Computed values

DFT (PBEsol) predicts that the (010) surface of Ge3MoSiW (Cm) (8.2 Å slab) has a surface energy of 2.4 J/m2.

BEEF-vdW predicts that the (101) surface of ordered CoGe0.2Si0.8 (P4/m) (9.7 Å slab) (remark: doubtful: it includes the strain energy of another functional's geometry) has a surface energy of 1.4 J/m2.

DFT-LDA gives the (11-20) surface of TiMoC (titanium molybdenum carbide) (R3m) (6.0 Å slab) a density of states within about 0.2 eV of the Fermi level of 0.931 states/eV per atom.

hybrid DFT (HSE06) predicts that wurtsalt N2ZnZr (P3m1) has a lattice constant a of 3.271 Å, a lattice constant c of 5.285 Å, a density of 6.259 g/cm³, a mean distance to the nearest neighbour of 2.040 Å and a shortest distance between two atoms of 1.944 Å.

DFT (PBEsol) predicts that D03 Fe3Ga (Fm-3m) has a spin polarisation near the Fermi level of -24.22 % and a largest spin moment on one atom of 2.410 μB. Experiment gives it an ordered moment of 2.18 μB (for Fe, 298 K, site D).

hybrid DFT (HSE06) predicts that the (001) surface of Au-Cu-Al compound AuCu3Al2 (I41/amd) (23.0 Å slab) (remark: doubtful) has a density of states within about 0.2 eV of the Fermi level of 0.211 states/eV per atom.

r2SCAN+SOC gives the (010) surface of Sc-Zr-Rh compound ScZr5Rh6 (Cmmm) (20.7 Å slab) a work function of 3.9 eV.

AK13 gives iron at the aluminum position (Fe_{Al}) in TiSi2-type Al2Ru (substituted fraction x = 1/32) a calculated gap between filled and empty levels of 0.000 eV.

HSE06+D3(BJ) gives silver at the tantalum position (Ag_{Ta}) in tantalum disulfide (R-3m) (substituted fraction x = 1/8) a substitution energy of 4.7 eV.

r2SCAN+SOC predicts that the Ta-Nb-Mo compound Ta2NbMo3 (P4/mmm) (remark: doubtful: it includes the strain energy of another functional's geometry) has a formation energy of -0.2 eV/atom.

DFT (r2SCAN) predicts that neutral sulfur on the chlorine site (S_{Cl}) in Cl2Mn2S (C2/m) (30-site supercell) has a net spin moment of the cell of 1 μB and a largest spin moment on one atom of 4.473 μB.

DFT (PBEsol) gives a two-dimensional (2D) nanosheet of TaMoSe4 (tantalum molybdenum selenide) a work function of 5.5 eV.

hybrid DFT (HSE06) gives the (100) surface of zircon-type LuVO4 (I41/amd) (3.5 Å film) an ionization potential of 8.1 eV.

HSE06+D3(BJ) predicts that SnIr2O6 (tin iridium oxide) (C2/m) has a calculated band gap of 0.0 eV.

rev-vdW-DF2+U gives bismuth tantalate (P-1) a calculated widest gap near the Fermi level of 3.025 eV and a calculated gap between filled and empty levels of 3.025 eV. As measured, it has a band gap of 3.06 eV (powder, UV-vis diffuse reflectance).

rev-vdW-DF2 gives carbon at the nitrogen position (C_{N}) (next to 4 Sc and 1 Y) in YSc2N3 (yttrium scandium nitride) (Cmcm) (substituted fraction x = 1/18) (remark: doubtful: it includes the strain energy of another functional's geometry) a substitution energy of 4.3 eV.

DFT (r2SCAN) gives phosphorus at the arsenic position (P_{As}) in Ag2AsO6V (P-1) (substituted fraction x = 1/4) a lattice constant a of 6.363 Å, a lattice constant b of 6.378 Å, a lattice constant c of 7.039 Å, a mean distance from the doped site to its 4 nearest neighbours of 1.543 Å and a change in volume per atom of -1.601 %.

vdW-DF gives the (001) surface of Lu2TiO5 (lutetium titanium oxide) (Cmcm) (15.4 Å slab) an electron affinity of 1.2 eV.

PBEsol+DMFT gives a (001)-cut slab of manganese disilicide (t ≈ 15 Å, outermost Si atoms replaced with Sn) a calculated band gap of 0.0 eV.

PET-OMat-S (machine-learned potential) gives the Ta-Ti-Ru compound Ta2Ti3Ru7 (P3m1) (remark: doubtful: the cell and its end members may not have kept one structure) an energy of mixing from Ti5Ru7 and Ta5Ru7 in the P-3m1 structure of -5.679 meV/atom.

HSE06+D3 predicts that CaCdI4 (C2/m) (remark: doubtful) has a hole mass (harmonic mean over directions) of 0.847 m_e.

DFT (r2SCAN) gives the (010) surface of yttrium monocarbide (C2/m) (7.0 Å slab) a mean distance to the nearest neighbour of 1.878 Å, a distance between the film's outermost nuclei of 5.358 Å and a shortest distance between two atoms of 1.337 Å.

hybrid DFT (HSE06) gives the (001) surface of ScPdSi (scandium palladium silicide) (Pnma) (14.9 Å slab) a calculated band gap of 0.0 eV. As measured, bulk ScPdSi (Pnma) has a band gap of 0 eV (a metal, no gap).

HISS predicts that scandium at the copper position (Sc_{Cu}) in wurtzite-stannite Cu2MgS4Si (substituted fraction x = 1/8) has a net spin moment of the cell of 2 μB and a largest spin moment on one atom of 0.759 μB.

DFT (r2SCAN) gives a neutral missing carbon atom (v_{C}) in CN3Y8 (R-3m) (48-site supercell) a mean outward shift of the defect site's first shell of neighbours of 0.067 Å and a largest shift of a host atom of 0.069 Å.

r2SCAN+rVV10 gives chromium at the silver position (Cr_{Ag}) in silver aluminium sulfide (P3m1) (substituted fraction x = 1/9) (remark: doubtful: it includes the strain energy of another functional's geometry) a substitution energy of 0.1 eV.

PET-OMat-S+D3(BJ) (machine-learned potential) gives MgCd4S5 (I-4m2) an elastic constant C44 of 24.90 GPa, a Poisson's ratio (Hill average) of 0.369, a longitudinal speed of sound in a polycrystal of 4.331 km/s, a transverse speed of sound in a polycrystal of 1.973 km/s and an elastic Debye temperature of 227.7 K.

r2SCAN+rVV10 gives gold at the platinum position (Au_{Pt}) in Pt3NiSe8 (platinum nickel selenide) (R-3m) (substituted fraction x = 1/12) a lattice constant a of 7.298 Å, a lattice constant c of 17.07 Å, a mean distance from the doped site to its 6 nearest neighbours of 2.569 Å and a change in volume per atom of 0.041 %.

DFT (PBEsol) gives aluminum at the nickel position (Al_{Ni}) (site 2 of 3) in Fe-Pt-Ni compound Fe3Pt2Ni5 (P4/mmm) (20% Al doping) a lattice constant a of 2.634 Å, a lattice constant c of 17.29 Å, a mean distance from the doped site to its 12 nearest neighbours of 2.598 Å and a change in volume per atom of 2.131 %.

DFT-LDA predicts that neutral gallium on the phosphorus site (Ga_{P}) (site 1 of 5) in Ga6P5Sb (P3m1) (48-atom cell, chemical potentials of the pure elements) (remark: doubtful: it includes the strain energy of another functional's geometry) has a formation energy of 1.3 eV.

MS1 gives carbon at the nitrogen position (C_{N}) (site 2 of 2) in B5N3P2 (Imm2) (substituted fraction x = 1/21) (remark: doubtful: it includes the strain energy of another functional's geometry) a substitution energy of 1.3 eV.

DFT (PBEsol) predicts that MgCu4P2 (magnesium copper phosphide) (C2/m) has a volume of 13 Å³/atom.